Simulation summary

DFT-PBEsol gives SSeZn2 (No. 156) (+1.2% biaxial strain in the (0001) plane) a lattice strain Δd/d_0 of the (0001) planes of -0.761 %.
DFT-PBEsol gives zinc blende NSc (remark: without LO-TO splitting) a maximum zone-center phonon frequency (no LO-TO splitting) of 502 cm-1. In the lab, NSc (Fm-3m) shows a highest zone-centre phonon of 340.7 cm⁻¹ (film, spectroscopic ellipsometry).
MACE-MPA-0 (machine-learned potential) gives N4Nb3Ta (No. 5) (+2.25% shear strain between [100] and [001]) a ΔE vs. the undeformed cell of 3.426 meV/atom and a shear stress σ_s of 4.483 GPa.
DFT-PBE predicts that SSe3WZr (No. 156) (on the lattice of WMoSSe3) has a calculated energy gap of 0.00 eV.
r2SCAN+rVV10 predicts that CdI2-type Te2Ti has a density of electronic states g(E) within roughly 0.2 eV on either side of the Fermi level of 0.426 states/eV per atom and an average v_F of 3.950 10⁵ m/s.
HSE06@PBE gives erniggliite (As2S6SnTl2) (+1% uniaxial strain along [0001]) a calculated smallest direct gap of 1.791 eV. As measured, unstrained As2S6SnTl2 (P-3) has a band gap of 1.68 eV (powder, diffuse reflectance).
DFT-PBEsol predicts that CN3Zr4 (No. 221) has a density of electronic states g(E) within roughly 0.2 eV on either side of the Fermi level of 0.290 states/eV per atom.
DFT-r2SCAN gives double perovskite Ba2NiO6W a calculated energy gap of 2.48 eV. In the lab, Ba2NiO6W (Fm-3m) shows a band gap of 3.2 eV (powder, UV-visible diffuse reflectance).
DFT-PBEsol predicts that ScTaO4 (Pc) (at 3 GPa) has an a of 4.974 Å, a unit-cell parameter b of 5.069 Å, a length of lattice vector c of 5.090 Å, a theoretical density of 7.595 g/cm³, a mean NN distance of 1.995 Å and a shortest Sc–neighbor distance in the first coordination shell of 2.049 Å.
PET-OMat-S (machine-learned potential) predicts that Ga3InSb4 (No. 38) (at 4 GPa) has a volume per atom of 29.2 A^3/atom.
vdW-DF-C09 predicts that α-LiAlO2 (R-3m) (+0.8% uniaxial strain along [1-100]) has a lowest optical phonon frequency at Γ (imaginary shown as negative) of 262.2 cm-1.
GW (G0W0@PBE) predicts that LaO3Y (No. 156) (at 7.5 GPa) has a calculated energy gap of 5.69 eV.
MACE-MPA-0 (machine-learned potential) gives HgSiBi2 (P3m1) an elastic modulus C44 of 3.36 GPa, a Poisson's ratio (Hill) of 0.453, a v_L (polycrystal) of 2.057 km s⁻¹, a v_t (polycrystal) of 0.601 km s⁻¹ and a Debye characteristic temperature from elastic data of 61.77 K.
SevenNet-0 (machine-learned potential) gives GeNi4Si3 (No. 146) a lowest optical phonon frequency at Γ (imaginary shown as negative) of 93.53 cm-1.
PET-OMAD-S (machine-learned potential) gives Si5C4Ge (Cm) (+2.4% biaxial strain in the (001) plane) a ΔE vs. the undeformed cell of 14.79 meV/atom and an average in-plane stress (tensile positive) of 8.024 GPa.
DFT (LDA) predicts that HfN2Ti (No. 123) (+3.6% shear strain between [100] and [001]) has a density of electronic states g(E) within roughly 0.2 eV on either side of the Fermi level of 0.381 states/eV per atom, an average v_F of 7.744 10⁵ m/s, a ΔE vs. the undeformed cell of 5.742 meV/atom and a shear stress σ_s of 5.237 GPa.